Computed values

We ran MS-PBEl on VGeO4 in I-4, #82 (-2% [001] uniaxial strain) and found that its calculated band gap is 0.7 eV.

We ran HSE06 on InGaAlAs3 in Cc, #9 and found that its calculated band gap is 1.4 eV.

We ran PBEsol on MnP-type palladium monosilicide in Pnma, #62 (-3.6% biaxial strain parallel to (100), zero out-of-plane strain) and found that its calculated band gap is 0.0 eV. Measurements on unstrained PdSi (B31, Pnma) find a band gap of 0 eV (a metal, no gap).

We ran DD-r²SCANH on YAlO3 in P3m1 and found that its calculated band gap is 5.6 eV.

When TaTi2W2Mo in Amm2, #38 is calculated with HSE06, the calculated band gap is 0.0 eV.

When TeAsCl in P63mc (-1.2% uniaxial strain along [1-100]) is calculated with HSE06+D3, the calculated band gap is 1.9 eV.

We ran HSE06 on Ga2Al3N5 in R3m (-3.6% biaxial strain in the (0001) plane) and found that its calculated band gap is 4.0 eV. When Al0.6Ga0.4N (alloy, wurtzite, P63mc) is measured, the band gap is 4.72 eV (film, 295 K, optical transmission).

We ran HSE06 on BaFeSO6 in P312 and found that its calculated band gap is 3.1 eV.